Simulation summary

Within DFT-LDA, ordered Hf0.8Ti0.2N [I4/mmm] is found to have a D(E) averaged from about 0.2 eV below to about 0.2 eV above EF of 0.334 states/eV per atom. Ba2O6SnTi [P4mm] (Pm starting geometry) was studied in SevenNet-0 (machine-learned potential), where its total energy with respect to the P4mm structure equals 0.00 meV/atom. B2 HgLa was studied in DFT (PBE), where its D(E) averaged from about 0.2 eV below to about 0.2 eV above EF equals 1.466 states/eV per atom, its mean carrier speed at the Fermi energy equals 3.142 10⁵ m/s, its isotropic shear modulus μ (Hill approximation) equals 15.76 GPa, its E_Hill equals 42.79 GPa, its stiffness matrix element C11 equals 61.00 GPa and its stiffness matrix element C12 equals 44.76 GPa. Within GW (G0W0@PBE), α-CsI3Sn is found to have a calculated direct band gap of 0.819 eV. Within DFT (PBEsol), LiFeMnO4 [Imma] is found to have a net magnetic moment μ of 0.8 μB per atom. O2Zr [P4_2/nmc] (-2.4% equibiaxial strain in (001)) was studied in CHGNet 0.3.0 (machine-learned potential) (remark: without LO-TO splitting), where its highest Γ-point phonon frequency equals 610 cm^-1. In experiments on unstrained O2Zr (tetragonal, P42/nmc), the highest zone-centre phonon is 648 cm⁻¹ (powder, Raman spectroscopy). ordered Cd0.5Zn0.5S [P-4m2] (under 1.5 GPa) was studied in PBE+D3, where its mean atomic volume equals 22 A^3/atom. GeIrPd5Si2 [Amm2] (+3% equibiaxial strain in (010)) was studied in DFT (PBE), where its mean atomic volume equals 15 A^3/atom. A free-standing 2D crystal of InSe was studied in DFT (PBE), where its conduction band minimum below the vacuum level equals 3.8 eV. ordered Ga0.5Al0.5Sb [P3m1] (+1% [1-100] uniaxial strain) was studied in PET-OMat-S+D3(BJ) (machine-learned potential), where its energy difference ΔE with respect to the unstrained lattice equals 0.692 meV/atom and its uniaxial stress σ (positive in tension) equals 0.756 GPa. Within PET-OMat-S+D3(BJ) (machine-learned potential), SiTeZr [P4/nmm] (+1% equibiaxial strain in (100)) is found to have a mean atomic volume of 21 A^3/atom. When unstrained SiTeZr (P4/nmm) is measured, the volume is 21.66 Å³/atom (295 K, diffraction). BiNPbZr [P3m1] was studied in PET-OMAD-S (machine-learned potential) (remark: without LO-TO splitting), where its highest Γ-point phonon frequency equals 598 cm^-1. Within DFT (PBEsol), MgHg3O4 [Pm] (remark: without LO-TO splitting) is found to have a highest Γ-point phonon frequency of 523 cm^-1. Within PET-OMat-S (machine-learned potential), Si3Ge2Sn [P3m1] (+2.4% biaxial strain in the (0001) plane) is found to have a lowest Γ-point phonon frequency excluding acoustic modes (imaginary reported as negative) of 51.93 cm^-1. LiNb2O6Rb [R32] (in the KLiNb2O6 lattice) was studied in DFT (PBEsol), where its orientationally averaged effective hole mass (harmonic average) equals 1.880 mₑ. Within DFT (PBE), C3NTa4 [Fmm2] ([100]–[010] shear strain: +2.25%) is found to have an electronic DOS g(EF) of 0.614 states/eV per atom and a shear stress of 2.636 GPa.